Within DFT-PBEsol, an antimony substitutional on selenium (Sb_Se) (4-fold site) in Np2Se5 (space group P4_2/nmc, #137) (with 5% antimony) is found to have a density of states within about 0.4 eV of the Fermi energy of 1.849 states/eV per atom, a spin polarisation of the electronic states near the Fermi level of 85.60 %, a net spin magnetic moment per cell of 25.07 μ_B and a maximum local spin moment of 3.260 μ_B. Within hybrid DFT (HSE06), a germanium substitutional on silicon (Ge_Si) in CaRh2Si2 (space group I4/mmm, #139) (1 out of 10) is found to have a ΔE_sub of 0.42 eV. Within DFT-PBEsol, a potassium substitutional on strontium (K_Sr) (12-fold site) in Ruddlesden–Popper Sr3Ti2O7 (space group I4/mmm, #139) (1 out of 6) is found to have a calculated largest E_g near the Fermi energy of 1.875 eV and a calculated energy gap between occupied and unoccupied states of 0.000 eV. When undoped Sr3Ti2O7 (I4/mmm) is measured, the band gap is 3.44 eV (powder, 295 K, diffuse reflectance). A neutral vacant rubidium site (Vac_Rb) (site 3 of 3) in Rb3KAu2Sb2 (space group Pm, #6) (32-atom host supercell) was studied in vdW-DF2 (remark: doubtful: the moment doesn't fit the electron count, so bands are partly filled on this k-mesh), where its calculated largest E_g near the Fermi energy equals 1.062 eV and its calculated energy gap between occupied and unoccupied states equals 0.000 eV. Within DFT (r2SCAN), Hg2Zn4SeTe5 (space group Cm) is found to have an a of 14.52 Å, a length of lattice vector b of 4.379 Å and a c-axis length of 12.43 Å. Within DFT-PBEsol, Ta8Ru (110) (space group I4/mmm, #139) (20.7 Å thick) is found to have a vacuum work function of 4.88 eV. A neutral vacant oxygen site (Vac_O) (site 2 of 3) in CrMn2SbO6 (space group P2_1/c, #14) (40-atom host supercell) was studied in HISS (remark: not the ground state), where its calculated largest E_g near the Fermi energy equals 2.752 eV, its calculated energy gap between occupied and unoccupied states equals 2.752 eV, its net spin magnetic moment per cell equals 52 μ_B and its maximum local spin moment equals 4.425 μ_B. Within PBEsol+DMFT, S substituting for O in NaPdO6I (space group P312) (16.7% S) is found to have a maximum long-time d-shell magnetic moment in the paramagnetic phase of 0.021 μ_B and a maximum equal-time d-shell moment of 1.099 μ_B. A free-standing 2D crystal of MoTe2 (space group P6_3mc, #186) (1 layer thick) was studied in DFT (LDA), where its cleaving energy equals 0.19 J m⁻². ordered Ba0.5Ca0.5As (space group P-6m2, #187) was studied in MACE-MPA-0 (machine-learned potential), where its elastic tensor component C44 equals 22.05 GPa, its Voigt-Reuss-Hill Poisson ratio ν_VRH equals 0.255, its polycrystalline longitudinal sound velocity equals 3.846 km/s, its polycrystalline transverse sound velocity equals 2.204 km/s and its Debye temperature from elastic constants equals 230.1 K. The (11-20) surface of ZnMoF6 (space group R-3) (5.2 Å film) was studied in hybrid DFT (HSE06), where its calculated band-gap energy equals 3.47 eV. Within DFT-PBEsol, a neutral vacant boron site (Vac_B) (3-fold site) in Mn3AlB4 (space group Pmmm, #47) (32-atom cell, chemical potentials of the pure elements) is found to have a formation energy of 0.56 eV.